Simulation summary

According to r2SCAN meta-GGA, alpha-magnesium sulfate (ε_[010] = -2.25%, uniaxial) has a lattice parameter along the a axis of 5.193 Å, a unit-cell parameter b of 7.698 Å, a c lattice constant of 6.456 Å, a density ρ of 3.098 g/cc, an average nearest-neighbor distance of 1.554 Å and a minimum first-shell distance around Mg of 1.986 Å. In the lab, MgSO4 (Cmcm) shows a = 5.169, b = 7.868, c = 6.467 Å (4.2 K, neutron powder diffraction, on the paper's own axes). In the lab, unstrained MgSO4 (orthorhombic, Cmcm) shows a density of 2.96 g/cm³. At the r2SCAN meta-GGA level, K2TaSbO6 (space group #123) (ε_[110] = +3%, uniaxial) shows a lattice parameter along the a axis of 4.025 Å, a c lattice constant of 7.909 Å, a density ρ of 6.185 g/cc, an average nearest-neighbor distance of 2.153 Å, a minimum first-shell distance around O of 1.972 Å and a longest O bond length in the first coordination shell of 2.013 Å. According to DFT (PBE), ordered PdGe0.5Si0.5 (space group #11) (ε_[010] = +0.75%, uniaxial) has a lattice parameter along the a axis of 5.721 Å, a unit-cell parameter b of 3.530 Å, a c lattice constant of 6.281 Å, a density ρ of 8.210 g/cc, an average nearest-neighbor distance of 2.477 Å and a minimum first-shell distance around Pd of 2.444 Å. At the PBE+D3(BJ) level, Pt3SSe3Te2 (space group #156) (+1.5% isotropic strain within the (0001) plane) shows a lattice parameter along the a axis of 3.901 Å, a c lattice constant of 14.33 Å, a density ρ of 9.758 g/cc, an average nearest-neighbor distance of 2.572 Å, a minimum first-shell distance around Te of 2.630 Å and a longest Te bond length in the first coordination shell of 2.640 Å.